Calculated properties

AsO2 in Pnma, No. 62 / r2SCAN+rVV10 / volume 13.4 Å³/atom [experimental value: volume = 13.63 Å³/atom (diffraction)]
HfVP in Pnma / r²SCAN / volume 14.8 Å³/atom
MnPrGeO5 in P-1, No. 2 / r2SCAN+U / volume 12.6 Å³/atom
V4Mn3CaO12 in C2/m, No. 12 / r2SCAN+U / volume 10.2 Å³/atom
Ba2N2F in C2/c, No. 15 / r²SCAN / volume 19.8 Å³/atom
BiAs3S6 in P2_1/m, No. 11 / r2SCAN+rVV10 / volume 22.7 Å³/atom
Na2ZnSiO4 in Pc / r²SCAN / volume 12.5 Å³/atom [experimental value: volume = 12.51 Å³/atom (diffraction)]
Y2Ti2O5Se2 in I4/mmm / r²SCAN / volume 15.8 Å³/atom